Task: estimate the SCAN result for Zn3BeS4 (space group P3m1, #156) (biaxially strained by -1% in the (11-20) plane).
Answer: calculated lowest direct bandgap 3.207 eV

Q: What does MACE-MPA-0+D3(BJ) (machine-learned potential) give for ZrCdO3 (space group R3c, #161) (biaxially strained by +0.5% in the (10-10) plane)?
A: The mean atomic volume is 13.3 Å^3/atom.

Task: estimate the DFT (PBEsol) result for PtCo2RuSi8 (space group P2/m, #10).
Answer: E_form -0.50 eV atom⁻¹

Task: estimate the r2SCAN meta-GGA result for Pb3As2O8 (space group C2, #5) (cell parameters taken from Pb3V2O8).
Answer: mean nearest-neighbor separation 1.867 Å and average distance from the As site to its 4 nearest neighbors 1.706 Å

Task: estimate the r2SCAN meta-GGA result for VS (space group Cmcm, #63) (remark: doubtful: a missing or small moment may come from starting with too little spin, or none).
Answer: average DOS within approximately ±0.4 eV of the Fermi level 0.759 states/eV per atom

Task: estimate the DFT-LDA result for Hg3Cd3Se2Te4 (space group P3m1, #156) (remark: doubtful: it includes the strain energy of another functional's geometry).
Answer: E_form -0.29 eV atom⁻¹

Task: estimate the DFT (PBEsol) result for Si2CGe (space group Cm, #8) (under uniaxial strain of +2.4% in the [100] direction, other dimensions fixed) (remark: doubtful).
Answer: strain energy 6.167 meV/atom

Task: estimate the DFT (PBEsol) result for MnFePt3Ni3 (space group P-4m2).
Answer: mean atomic volume 12.7 Å^3/atom

Q: What does DFT (PBEsol) give for Al3In2Y3N8 (space group Cm, #8) (-2.4% biaxial strain in (001), no Poisson relaxation)?
A: The mean nearest-neighbor separation is 2.152 Å, the d_min(N–first shell) is 2.075 Å and the longest N–neighbour distance in the first coordination sphere is 2.391 Å.

Task: estimate the rev-vdW-DF2 result for LiSbO2 (space group P4mm, #99) (under uniaxial strain of +0.8% in the [110] direction).
Answer: calculated band gap Eg 1.36 eV

Experimentally, FeF2 (P42/mnm) has a volume of 12.16 Å³/atom (diffraction).
Q: What does DFT (PBE) give for rutile FeF2 (space group P42/mnm)?
A: The mean atomic volume is 12.5 Å^3/atom.

Measurements on AlP (F-43m) find a formation enthalpy of -166.5 kJ/mol (single crystal, 298 K).
Q: What does PET-OMat-S (machine-learned potential) give for wurtzite AlP (space group P63mc)?
A: The E_form is -0.63 eV atom⁻¹.